Computed values

(0001) BiCdClO₂ surface [R3̄m] | r2SCAN+rVV10 | E_surf: 0.11 J m-2
Gd5P7 [C2/m] | DFT (r2SCAN) | formation energy from the elements: -1.39 eV/atom
Mg₂ZnCdSe₄-on-GaInAs₂ stack (GaInAs₂ strain +0%, cation-first sequence) | VASP (LAK) (remark: positive if it keeps its carrier in the second material) | valence band offset (VBO): 1.67 eV
BaLuSSn [Cmcm] | DFT (r2SCAN) | crystal density: 6.65 g/cc | E_coh: 4.65 eV/atom | DOS at the Fermi level: 0.321 per eV per atom
Br–Si–NH–Si(O)–Br dimer under +0.5% strain | Quantum ESPRESSO (PBE, equivalent core) | N(1s) core-electron binding energy shift: -0.65 eV | Si 2p core-level shift of the right atom: 1.85 eV
Ruddlesden-Popper Eu₂O₄Ti | a learned potential, on slabs that it relaxed and DFT didn't | mean surface energy γ of the equilibrium morphology (slabs relaxed by ML force field, not by DFT): 1.08 J m-2 | surface area share of the dominant form in the equilibrium morphology (slabs relaxed by ML potential, not DFT): 37 % | flatness of the Wulff construction from slabs optimized with a machine-learned interatomic potential and not with DFT: 1.24 | Wulff shape elongation (MLIP-relaxed slabs, no DFT relaxation): 1 | sphericity of the equilibrium crystal shape from slabs relaxed with a machine-learning potential rather than DFT: 0.89
WS₂ incorporating 10% MoS₂ and 10^20.55 niobium atoms per cm³, grown at 800 °C with anion share 0.85 under a hydrogen pressure of 10^−2 bar and subsequently heat-treated at 500 °C | HSE06 defect energies with mass action (remark: hydrogen from H2 or its compound with the anion, whichever gives it the lower chemical potential) | log10 p (cm^-3): 20.55 | μ − μ_sat: 0.0652 eV
BIPY₃ [P3m1] | r2SCAN, with faces that a learned potential relaxed and DFT didn't | energy of formation of a 5 nm nanocrystal based on surface slabs optimised with an ML potential instead of DFT: -0.897 eV/atom
Ca2CuO2Cl [R-3m] | DFT (r2SCAN) | crystal density: 3.24 g/cc | energy relative to the most stable decomposition products: 2 meV atom⁻¹ | E_coh: 4.94 eV/atom
(001) BaI₄Li₂ surface [P4/nbm] | r2SCAN+rVV10 | E_surf: 0.20 J m-2
Zr8N5 [P-4m2] | DFT (r2SCAN) | crystal density: 6.83 g/cc | energy relative to the most stable decomposition products: 31 meV atom⁻¹ | E_coh: 6.87 eV/atom | DOS at the Fermi level: 0.44 per eV per atom
spinel Al₂MgS₄ | DFT-PBEsol | computed lowest direct bandgap: 2.46 eV; vs experiment: Al2MgS4 (Pnma): band gap 4.14 eV (single crystal, 300 K, optical energy gap)
GdPd [Cmcm] | DFT (r2SCAN) | crystal density: 9.58 g/cc | energy relative to the most stable decomposition products: -63 meV atom⁻¹ | E_coh: 4.91 eV/atom | DOS at the Fermi level: 0.66 per eV per atom
H₂Pd₂Zn [I4/mmm] | DFT-PBE | crystal density: 9.11 g/cc | energy relative to the most stable decomposition products: 65 meV atom⁻¹ | E_coh: 2.82 eV/atom | DOS at the Fermi level: 0.20 per eV per atom
Ba₂Br₃Cl₂Cs [P2₁/c] | r2SCAN+U, at the ground state's structure | predicted position of the Eu(II) 5d state below the host CB edge: 1.04 eV
Mo₂Nb₂O₁₁ [C2/m] | hybrid DFT (HSE06) | computed lowest direct bandgap: 4.01 eV
rhombohedral O₆Pb₂ScTa | hybrid DFT (HSE06) | cell volume per atom: 13.7 Å3/atom
(0001) MgTl surface [R3̄m] | RPBE (remark: relaxed again to a c axis 6% longer than its try's) | ΔE_Cl (RPBE): -0.41 eV
B₂Pt₃Th [P6/mmm] | r2SCAN+rVV10 | crystal density: 15.94 g/cc | E_coh: 6.74 eV/atom | DOS at the Fermi level: 0.766 per eV per atom
(0001) GeNa₂Pd₃ surface [R3̄m] | r2SCAN+rVV10 | E_surf: 1.16 J m-2
F₈HfPb [Amm2] | r2SCAN+rVV10 | crystal density: 7.78 g/cc | energy relative to the most stable decomposition products: 32 meV atom⁻¹ | E_coh: 4.77 eV/atom
zinc-doped GaSb with a dopant concentration of 10^19.95 cm⁻³, annealed at 500 °C after growth at 625 °C, an anion share of 1 and a hydrogen partial pressure of 10^−3 bar | VASP (PBEsol with hybrid band edges) (remark: in holes, at the solubility limit) | log₁₀ of the upper limit on doping in cm⁻³: 20.43
PSSi [Pnna] | HSE06+D3 | computed lowest direct bandgap: 3.09 eV | crystal density: 2.53 g/cc | energy relative to the most stable decomposition products: 66 meV atom⁻¹
(310) Mo surface | DFT-PBE | E_surf: 3.13 J m-2; vs experiment: Mo (bcc, Im-3m): mean surface energy 2.2 J/m²
LiSe₂V [P6₃/mmc] | r2SCAN+rVV10 (remark: the magnetic order is undecided) | net magnetization: 0.00 μB per atom
CH₃/SH-functionalized Ge(111) surface (coverages of ⅔ and ⅓, respectively) at a strain of +1.2% | Our DFT code (LDA) (remark: counted from the hydrogen-terminated face) | induced surface stress: -0.0807 N/m
zinc-doped GaAs with a dopant concentration of 10^18.05 cm⁻³, grown at 600 °C and anion share 0.7 | VASP (PBEsol with hybrid band edges) | log10 p (cm^-3): 17.99 | log10 dopant solubility [cm^-3]: 19.73 | μ − μ_sat: -0.598 eV
Al₃InP₄ region 0.7 µm thick with a doping level of 1 × 10¹⁵ cm⁻³ | golden-rule ionisation rates on PBE orbitals with energies matched to HSE06 | E_th for electron-initiated impact ionization: 3.80 eV
SiO₂ with ATO topology at 360 K and 6 bar | PBE-D3(BJ) | energy relative to quartz: 8.5 kJ/mol per T
BaGeRh [Pnma] | DFT (r2SCAN) | formation energy from the elements: -0.70 eV/atom
HoBiO3 [R3c] | DFT (r2SCAN) (remark: 4f moments left out) | net magnetization: 0.00 μB per atom
Nd₂O₂Te [I4/mmm] | r2SCAN, with faces that a learned potential relaxed and DFT didn't | energy of formation of a 5 nm nanocrystal based on surface slabs optimised with an ML potential instead of DFT: -3.027 eV/atom